Calculations on PbGeSi14 (P-42m) with DFT-PBE yield a volume of 21.6 Å³/atom. With DFT-r2SCAN, we obtain for CuCNSe (R3m) a mean electron effective mass of 0.58 m_e. Calculations on BaFe2TiO6 (R3) (uniaxial ε_[0001] = +2%, ε⊥ = 0) with HSEsol yield a calculated band gap of 2.94 eV. Calculations on ScCd (Pm-3m) (using the ScAg cell parameters) with DFT-PBEsol yield an elastic constant C44 of 81.24 GPa and a Poisson's ratio (Hill average) of 0.328. Calculations on ZnGeN2 (R-3m) (+1% biaxial strain in the (10-10) plane) with DFT-PBEsol yield a mean electron effective mass of 0.42 m_e. Calculations on Cs2AlGaS4 (C2) (+2.4% biaxial strain in the (001) plane) with HSE06@PBE yield a calculated band gap of 4.21 eV. Calculations on an atomically thin sheet of vanadium(V) oxide (V2O5) (-1.2% uniaxial strain along the shortest lattice vector) with PET-OMAD-S+D3(BJ) (machine-learned potential) yield an energy relative to the unstrained cell of 0.880 meV/atom and a uniaxial stress, positive in tension of -0.803 N/m. With DFT (LDA), we obtain for Ti2VMoSi8 (C222) (+6.75% shear strain between [100] and [001]) a density of states within about 0.4 eV of the Fermi level of 0.359 states/eV per atom, an energy relative to the unstrained cell of 26.46 meV/atom and a shear stress of 9.550 GPa. With DFT-PBE, we obtain for Ti3Hf2C2N3 (Cm) (ε_biax = -1.5% in the (010) plane) a density of states within about 0.2 eV of the Fermi level of 0.303 states/eV per atom. Calculations on ordered AuCl0.5Br0.5 (P4/mmm) with DFT-PBE yield a lowest optical phonon at the zone centre (negative if imaginary) of -121.8 cm⁻¹. Calculations on ordered AlAs0.875Sb0.125 (Pm) (ε_biax = -1% in the (001) plane) with DFT-PBEsol yield a lattice constant a of 9.573 Å, a lattice constant b of 4.011 Å, a lattice constant c of 9.752 Å, a density of 3.828 g/cm³, a mean distance to the nearest neighbour of 2.459 Å and a shortest distance from Sb to its first shell of neighbours of 2.590 Å. Calculations on BiSbS3 (Immm) (under an applied pressure of 6 GPa) with r2SCAN+D3(BJ) yield a density of states within about 0.2 eV of the Fermi level of 0.270 states/eV per atom. With PET-OMat-S (machine-learned potential), we obtain for Na5LiS6 (Amm2) (ε_biax = -0.75% in the (001) plane) a volume of 21.8 Å³/atom. With DFT-PBEsol, we obtain for HTaO3 (R-3c) a volume of 8.9 Å³/atom. Calculations on hafnium silicate (HfSiO4) (Ima2) (+1% [100] uniaxial strain) with AM05 yield a calculated band gap of 5.08 eV. In the lab, unstrained HfSiO4 (amorphous) shows a band gap of 6.0 eV. Calculations on monoclinic zinc tungstate (+0.75% [100] uniaxial strain) with DFT-PBEsol yield a static dielectric constant of 18.5. When unstrained ZnWO4 (P2/c) is measured, the static permittivity is 16.6. With DFT-r2SCAN, we obtain for ScGaNb2O8 (C222) a calculated smallest direct gap of 2.482 eV. With DFT-PBEsol, we obtain for InPbSe2 (P4/mmm) (using the InPbS2 cell parameters) a mean distance to the nearest neighbour of 2.876 Å and a mean distance from the Se site to its 6 nearest neighbours of 2.879 Å. With MACE-MPA-0+D3(BJ) (machine-learned potential), we obtain for KBiS2 (Cmmm) (P2/m order with 67% unlike pairs) an energy relative to the R-3m order of 228.1 meV/atom. With DFT-PBEsol, we obtain for AuPAsI (Pmm2) (remark: doubtful) a volume of 23.0 Å³/atom. With DFT-PBEsol, we obtain for BiRuTi2O6 (R3) a density of states within about 0.2 eV of the Fermi level of 0.342 states/eV per atom. With DFT-PBEsol, we obtain for Li4TaBiNb2O12 (R3) (+1.5% [0001] uniaxial strain) a volume of 10.8 Å³/atom. With DFT-PBE, we obtain for Y4InN5 (R-3m) a calculated smallest direct gap of 1.180 eV. Calculations on cubic perovskite lead hafnate with HSEsol yield a calculated smallest direct gap of 3.452 eV. In experiments on PbHfO3 (perovskite, Pbam), the band gap is 3.4 eV (optical measurement). With SevenNet-0 (machine-learned potential), we obtain for Sr2HfPbO6 (P4/mmm) a formation energy of -2.52 eV/atom. Calculations on ordered Sn0.25Ge0.75S0.5Se0.5 (Imm2) with rev-vdW-DF2 yield a volume of 22.8 Å³/atom. With DFT (LDA), we obtain for face-centered cubic palladium a density of states within about 0.2 eV of the Fermi level of 2.085 states/eV per atom, a mean Fermi velocity of 3.062 10⁵ m/s, a Drude plasma energy (mean over directions) of 7.656 eV and a resistivity times mean free path, ρλ (mean over directions) of 3.965 10⁻¹⁶ Ω m². Experimentally, it has a plasma energy of 5.46 eV (Drude fit by eye to infrared optical constants). With rSCAN, we obtain for lanthanum hexaboride (LaB6) (Pm-3m) a volume of 10.2 Å³/atom. Experiment gives it a volume of 10.26 Å³/atom (diffraction). Calculations on NiAs-type chromium monotelluride (ε_biax = -3% in the (0001) plane) with DFT-r2SCAN yield a density of states within about 0.2 eV of the Fermi level of 0.467 states/eV per atom, a mean Fermi velocity of 4.197 10⁵ m/s, a spin polarisation near the Fermi level of 35.80 % and a largest spin moment on one atom of 3.718 μB. Experimentally, unstrained CrTe (NiAs type, P63/mmc) has an ordered moment of 2.45 μB (for Cr). Calculations on Pb2ZnH6 (I4/mmm) with DFT-PBE yield a density of states at the Fermi level of 0.144 states/eV per atom. Calculations on CdI2-type platinum diselenide (ε_biax = +1.5% in the (0001) plane) with PBE+D3(BJ) yield a strain normal to the (0001) plane of -1.980 %. Calculations on rock-salt tantalum carbide (+1.5% [001] uniaxial strain) with DFT-PBE yield a density of states within about 0.2 eV of the Fermi level of 0.321 states/eV per atom, a mean Fermi velocity of 9.499 10⁵ m/s, an energy relative to the unstrained cell of 5.648 meV/atom and a uniaxial stress, positive in tension of 10.51 GPa.